Q: What does PBE give for Ta3NbIr4 (space group I4/mmm)?
A: The ΔEf is -0.58 eV atom⁻¹.

Task: estimate the PBEsol result for a 2D form of GeSSe.
Answer: ⟨dNN⟩ 2.465 Å, distance between the outermost atomic planes 2.893 Å, unit-cell edge length a 3.485 Å and mean Ge-site bond distance (CN = 6) 2.479 Å

Task: estimate the PBE result for Ni3Fe (space group Fm-3m).
Answer: net magnetization 1.12 Bohr magnetons per atom
Experimentally, Ni3Fe (Cu3Au type, Pm-3m) has a saturation moment per atom of 1.2 μB (0 K, ordered state).

Task: estimate the PBE result for tetragonal CoPtAl2 (space group P4/mmm).
Answer: net magnetization 0.19 Bohr magnetons per atom

Task: estimate the PBE result for tetragonal FeCoB2 (space group I-4m2) (-0.75% isotropic strain within the (001) plane).
Answer: electronic density of states near the Fermi level (within about 0.2 eV) 0.504 states/eV per atom, spin polarization near the Fermi level -48.14 %, maximum spin magnetic moment on a single atom 1.614 Bohr magnetons, strain energy Es 1.512 meV per atom and mean in-plane normal stress in the tension-positive convention -3.887 GPa

Q: What does r2SCAN give for monoclinic CdGeSi2O7 (space group C2)?
A: The theoretical minimum direct band gap is 3.579 eV.

Q: What does AM05 give for orthorhombic In3NPAs (space group Imm2) (+6.75% shear, axes [010] and [001])?
A: The theoretical bandgap is 0.00 eV.

Q: What does PBEsol give for orthorhombic CdZn3S2Te2 (space group Amm2) (Ima2 configuration)?
A: The mass per unit volume is 5.266 g/cm3, the ⟨dNN⟩ is 2.455 Å, the unit-cell edge length a is 4.099 Å, the cell parameter along the b axis is 8.314 Å and the cell length c is 11.62 Å.

Q: What does LAK give for tetragonal MnNi3Al2 (space group I4/mmm) (I4/mmm ordered phase, 67% dissimilar pairs) (remark: doubtful: it includes the strain energy of another functional's geometry)?
A: The ΔEf is -0.49 eV atom⁻¹.

Q: What does r2SCAN give for Si3C2Ge (space group Cm) (+1.5% biaxial strain in the (001) plane, other dimensions held)?
A: The theoretical bandgap is 0.00 eV.

Q: What does PBE give for zinc-blende ZnSe (-3% isotropic strain within the (001) plane)?
A: The atomic volume is 23.0 A^3/atom.
Experiment gives unstrained ZnSe (F-43m) a volume of 22.55 Å³/atom (diffraction).

Task: estimate the SevenNet-l3i5 (machine-learned potential) result for rock-salt NaBr.
Answer: ΔEf -1.65 eV atom⁻¹
When it is measured, the formation enthalpy is -361 kJ/mol, or -1.87 eV/atom (cubic, 298 K).

Q: What does PBEsol give for orthorhombic ZrSi3O8 (space group Fmm2)?
A: The atomic volume is 20.6 A^3/atom.

Q: What does PBEsol give for shandite Co3Sn2S2 (-3% (11-20) biaxial strain, out-of-plane dimension fixed)?
A: The theoretical bandgap is 0.00 eV.
Experimentally, unstrained Co3Sn2S2 (R-3m) has a band gap of 0 eV (a metal, no gap).

Task: estimate the PBE result for rhombohedral AuTlO2 (space group R-3m).
Answer: atomic volume 15.0 A^3/atom

Task: estimate the PBE+D3 result for rhombohedral BiSbSeTe2 (space group R3m).
Answer: lowest optical phonon frequency at Γ (imaginary shown as negative) 43.75 1/cm

Q: What does PBE give for hexagonal Mo2Cr3Ge3C (space group P63/mcm)?
A: The unit-cell edge length a is 7.278 Å and the cell length c is 5.260 Å.

Q: What does PBE give for cubic GaN (ε_[111] = +1.5%, uniaxial)?
A: The unit-cell edge length a is 4.565 Å, the mass per unit volume is 5.848 g/cm3, the ⟨dNN⟩ is 1.973 Å, the shortest Ga–neighbor distance in the first coordination shell is 1.973 Å, the longest Ga–X distance (X = first-shell neighbor) is 1.988 Å and the mean transverse normal strain is -0.241 %.
Experiment gives unstrained GaN (cubic, F-43m) a = 4.52 Å (300 K). Experiment gives unstrained GaN (zincblende, F-43m) a density of 6.08 g/cm³.

Q: What does EAM (force field) give for L12 MgAg3 (+0.5% isotropic strain within the (001) plane)?
A: The lowest optical phonon frequency at Γ (imaginary shown as negative) is 100.8 1/cm.

Q: What does PBEsol give for TiZr4O10 (space group I4/mmm)?
A: The mass per unit volume is 6.028 g/cm3, the ⟨dNN⟩ is 2.166 Å, the unit-cell edge length a is 3.547 Å, the cell length c is 25.09 Å and the mean Ti-site bond distance (CN = 8) is 2.133 Å.

Q: What does PET-MAD-S 1.6 (machine-learned potential) give for orthorhombic ordered Hf0.5Zr0.5Se2 (space group Cmmm)?
A: The energy per atom referenced to the R-3m structure is -210.3 meV per atom.

Q: What does PW91 give for a sheet of ZrNI?
A: The theoretical bandgap is 0.71 eV.

Q: What does PBEsol give for cubic CsMoH3 (space group Pm-3m) (remark: without LO-TO splitting)?
A: The highest phonon wavenumber at q = 0 (without LO–TO splitting) is 757 1/cm.

Task: estimate the r2SCAN result for BiRuFe2O6 (space group R3) (remark: not the ground state; doubtful: it includes the strain energy of another functional's geometry).
Answer: ΔEf -1.26 eV atom⁻¹